DFT results

Crystal	Space group	Case	Functional	Computed electronic band gap [eV]	observed
CoO2H	R-3m, rhombohedral	-	GGA-PBEsol	0.76	-
RbSeO2F	Pna21	no spin	r²SCAN	3.42	-
LiCuGeS3	Cmc21	-	HSE06	0.57	-
LiIO3	P63	-	HSE06	5.10	band gap 4.37 eV (room-temperature experimental gap)
ScGaS3	Pmn21, orthorhombic	-	HSE06	2.66	-
NaI	P63/mmc, hexagonal	-	DD-RSH-CAM with spin-orbit coupling	5.75	NaI (Fm-3m): band gap 5.8 eV
NaBiP2S6	Pc, monoclinic	-	DD-RSH-CAM with spin-orbit coupling	2.05	-
YCo2B2	I4/mmm, tetragonal	-	r2SCAN+rVV10	0.00	-
TaWS4	Pm, monoclinic	-	rev-vdW-DF2	0.00	-
HgF2·2H2O	C2/m, monoclinic	-	optB86b-vdW	2.57	-
CuAlSn2P4	I-42m, tetragonal	-	an optimally tuned hybrid with spin-orbit coupling	1.08	-
Rb2CrSe2	Ibam, orthorhombic	-	HSE06	2.14	-
CaAgVO4	Cmcm, orthorhombic	-	DD-r2SCANH with spin-orbit coupling	4.59	-
NiZrVN2	I4mm	-	r²SCAN	0.00	-
Zr3Bi2Sb	Cmcm	-	r2SCAN+rVV10	0.00	-
CuIn4	P4/mmm	-	r2SCAN+rVV10	0.00	-